Simulation summary

## rhombohedral Ge₂TeSe [No. 160], wavelength: 1280, thickness: 2500, diameter: 30, bias: 5, gap: HSE06, bands: semilocal
a photodiode's simulation (drift-diffusion, with HSE06's gap and AMSET on r2SCAN's bands) results
photodiode bandwidth: 7.01 GHz
quantum efficiency at 1280 nm: 86 %
bandwidth-efficiency product: 6.02 GHz
saturation current density: 3566.6 A/cm²

## rhombohedral Lu₂GeI₂ [No. 166]
HSE results
theoretical least direct gap: 1.16 eV

## monoclinic Sn₃GeSe₄ [No. 6], temperature: 300
derived from AMSET without the carriers' screening of phonons (r2SCAN's bands fitted to HSE06's, with spin-orbit coupling), and from the phonons' Boltzmann equation (r2SCAN+rVV10) results
peak figure of merit with electrons at 900 K for the lattice scaled from 300 K: 1.88

## trigonal BaPr₂Se₃ [No. 164], (10-13) slab
r2SCAN+rVV10 results
surface energy: 0.8 J/m2

## LiNdTe5Se [Pmmn]
vdW-DF3-opt2 results
volume: 29 Å³/atom

## cubic La₃Tl [No. 221]
r2SCAN+rVV10 results
volume: 32 Å³/atom
measured: volume 32.39 Å³/atom (diffraction)

## triclinic (NO)(B₂F₇) [No. 1], (210) slab
r2SCAN+rVV10 results
remark: may be polar
surface energy: 0.3 J/m2

## rhombohedral ZnInPS [No. 160]
Boltzmann equation in r2SCAN results
share of the lattice thermal conductivity that is tunnelling between modes at 300 K by the Boltzmann equation in r2SCAN: 0.54 %
ratio of the best direction's lattice thermal conductivity to the worst's at 300 K by the Boltzmann equation in r2SCAN: 1.22
lattice thermal conductivity in its worst direction at 300 K by the Boltzmann equation in r2SCAN: 12.39 W/(m K)
mean width of the phonons, as a share of their frequency, at 300 K by the Boltzmann equation in r2SCAN: 2.01 %
mean lattice thermal conductivity at 300 K by the Boltzmann equation in r2SCAN: 13.32 W/(m K)
mean lattice thermal conductivity in r2SCAN at 300 K in grains of 20 nm: 2.61 W/(m K)